First-principles data

Compound & Space group & Case & Functional & Remark & Result & experimental value \\
\hline
potassium copper sulfide (KCuS) & Cmcm & - & DFT-PBEsol & - & lowest Γ-point phonon frequency excluding acoustic modes (imaginary reported as negative) 61.51 cm-1; one-third of the trace of the high-frequency dielectric tensor 3.837; n$_{avg}$ (long-wavelength limit, mean over directions) 1.959 & - \\
Lu$_{2}$Ni$_{2}$GeSi & P$\bar{6}$m2 & on the lattice of La2Ni2GeSi & WC & - & N(E) within ~0.2 eV of E$_{F}$ 0.840 states/eV per atom & - \\
Mn2CoZn & P4mm & at 10 GPa & DFT-HSE06 & - & net magnetization 2.5 μB per atom & - \\
Cu2InAlOSe3 & P1 & - & DFT-PBEsol & - & arithmetic mean of the Voigt and Reuss shear moduli 23.26 GPa; polycrystalline Young's modulus (Hill) 62.99 GPa; Hill-averaged Poisson ratio 0.354; longitudinal sound velocity v$_{l}$ (polycrystalline) 4.300 km/s; transverse elastic wave velocity in the polycrystal 2.043 km/s; Debye temperature (elastic) 254.5 K & - \\
InAl$_{2}$NSb$_{2}$ & Cm & - & SevenNet-0 (machine-learned potential) & - & average volume per atom 24 Å3/atom & - \\
MnFeIrSn intermetallic & Pmmm & - & WC & - & N(E) within ~0.2 eV of E$_{F}$ 0.926 states/eV per atom; average v$_{F}$ 2.276 10⁵ m/s; spin polarization P close to the Fermi level -28.56 %; maximum spin magnetic moment on a single atom 3.090 Bohr magnetons & - \\
ZrAgZn$_{2}$ intermetallic & Fm$\bar{3}$m & - & r²SCAN-L & - & N(E) within ~0.2 eV of E$_{F}$ 0.454 states/eV per atom; average v$_{F}$ 5.066 10⁵ m/s & - \\
BaMgGa & P4/nmm & on the lattice of BaMgSi & LAK & - & N(E) within ~0.2 eV of E$_{F}$ 0.651 states/eV per atom & - \\
Hf$_{3}$Fe$_{2}$Ni intermetallic & P4/mmm & - & AM05 & - & average volume per atom 15 Å3/atom & - \\
LiZrPtGa intermetallic & F$\bar{4}$3m & - & optB88-vdW & - & average volume per atom 16 Å3/atom & - \\
titanium aluminum boride (Ti$_{3}$AlB$_{4}$) & Pmmm & - & PET-OMAD-S (machine-learned potential) & - & formation energy from the elements -0.9 eV per atom & - \\
rubidium sodium selenide (RbNaSe) & P4/nmm & - & DFT-PBEsol & - & m$_{h}$* (harmonic average over directions) 1.119 m_0; arithmetic mean of the Voigt and Reuss shear moduli 11.21 GPa; polycrystalline Young's modulus (Hill) 28.57 GPa; elastic modulus C$_{11}$ 39.55 GPa; elastic modulus C$_{12}$ 6.96 GPa & - \\
Co$_{4}$Cu$_{5}$ intermetallic & I4/mmm & - & DFT-r2SCAN & doubtful: the cell isn't fully relaxed & average volume per atom 11 Å3/atom & - \\
La$_{2}$AgMg intermetallic & Amm2 & - & DFT-PBEsol & - & average volume per atom 27 Å3/atom & - \\
zinc cadmium indium sulfide (Zn$_{2}$Cd$_{3}$In$_{2}$S$_{8}$) & F222 & - & DFT-r2SCAN & - & total (electronic + ionic) dielectric constant 9 & - \\
γ-molybdenum monocarbide & - & - & PBEsol+DMFT & - & maximum dynamically screened moment of a d shell in the paramagnetic state 0.054 Bohr magnetons; largest instantaneous d-shell magnetic moment 1.704 Bohr magnetons; QP mass enhancement 1.063 & - \\
cesium rubidium bismuth fluoride (CsRb$_{2}$BiF$_{6}$) & R3 & +0.5% biaxial strain in the (0001) plane & DFT-PBEsol & - & E$_{strain}$ 0.162 meV atom⁻¹; direction-averaged in-plane stress σ$_{ip}$ (positive for tension) 0.220 GPa & - \\
NaAlAsH & P6$_{3}$mc & at 3 GPa & DFT-HSE06 & - & lowest Γ-point phonon frequency excluding acoustic modes (imaginary reported as negative) 68.72 cm-1 & - \\
TiRhCuGa intermetallic & F$\bar{4}$3m & - & DFT-PBEsol & - & average volume per atom 14 Å3/atom & - \\
barium titanium tantalum oxide (BaTiTa$_{2}$O$_{8}$) & P$\bar{3}$m1 & - & DD-r²SCANH & - & computed smallest valence-to-conduction band gap at the same k-point 5.995 eV & - \\
monoclinic ZrO2 & P21/c & - & DFT-r2SCAN & - & lattice parameter along the a axis 5.154 Å; b-axis length 5.227 Å; c-axis length 5.330 Å; ρ 5.779 g/cm³; average nearest-neighbour interatomic distance 2.088 Å; ∠(a, c) of the conventional cell 99.41 degrees & a = 5.147, b = 5.204, c = 5.313 Å (X-ray powder diffraction, on the paper's own axes), density = 5.68 g/cm³ (α) \\
zirconium ditelluride (ZrTe$_{2}$) & R$\bar{3}$m & -1% biaxial strain in the (0001) plane & r²SCAN+rVV10 & - & average volume per atom 32 Å3/atom & - \\
Sr$_{4}$SbCl$_{5}$ & Immm & - & r²SCAN+D3(BJ)-ATM & - & average volume per atom 32 Å3/atom & - \\
AuGa2AlSb4 & C2/m & - & MACE-MPA-0 (machine-learned potential) & - & formation energy from the elements 0.0 eV per atom & - \\